Formula  Symmetry  measured  Theory  Enthalpy of formation [eV atom⁻¹]
Gd2AuScO6  P-1  -  r2SCAN meta-GGA  -2.90
NiMnF4  Cmmm  -  GGA-PBE  -2.02
Li4Cr2TcO7  P1  -  r²SCAN+rVV10  -2.19
AlGeTe  P-3m1  -  r²SCAN+rVV10  -0.33
NaSnP  P63mc  -  optB86b-vdW  -0.34
Cr2TcO6  P42/mnm  -  r²SCAN+U  -2.05
TlZn2GaTe4  Ama2  -  r2SCAN meta-GGA  -0.45
IrGa  P213  IrGa (Pm-3m): formation enthalpy = -86.6 kJ/mol, or -0.449 eV per atom (give or take 0.019, by direct synthesis calorimetry)  GGA-PBE  -0.35
Ca2TeI2  R-3m  -  rev-vdW-DF2  -1.68
Tl2PdBr5Cl  Cm  -  r²SCAN+rVV10  -0.71
Li3BeMnN4  I-4  -  GGA-PBE  -0.44
Tl2Ca8O9  R-3m  -  r2SCAN meta-GGA  -2.82
FeOsO4  P2/c  -  r²SCAN+U  -1.41
Sr2Mn2SbAs3  Pmn21  -  r²SCAN+rVV10  -0.92
Hg2CdO3  Cmcm  -  r²SCAN+rVV10  -0.73
Cs2AgRhCl6  Fm-3m  -  r²SCAN+rVV10  -1.52